Task: estimate the DFT-LDA result for HfNb3CN3 (space group Pm-3m).
Answer: lowest q = 0 optical phonon frequency ν_opt (minus sign if imaginary) 132.1 cm⁻¹

Task: estimate the r2SCAN meta-GGA result for M-type LuTaO4 (space group C2/c) (-1.5% uniaxial strain along [001]).
Answer: lowest q = 0 optical phonon frequency ν_opt (minus sign if imaginary) 103.9 cm⁻¹, direction-averaged optical dielectric constant 4.408 and long-wavelength index of refraction (isotropic average) 2.099
In the lab, unstrained LuTaO4 (M'-type fergusonite, P2/a, P2/c) shows an electronic permittivity of 4.18 (ceramic, 300 K, infrared reflectivity fit).

Task: estimate the PET-MAD-S 1.6 (machine-learned potential) result for kotulskite (palladium monotelluride) (space group P63/mmc) (+2.4% biaxial strain in the (10-10) plane, other dimensions held).
Answer: lowest q = 0 optical phonon frequency ν_opt (minus sign if imaginary) 47.53 cm⁻¹

Q: What does DFT (PBEsol) give for Pb2SnS2Te (space group P3m1)?
A: The lowest q = 0 optical phonon frequency ν_opt (minus sign if imaginary) is 42.60 cm⁻¹.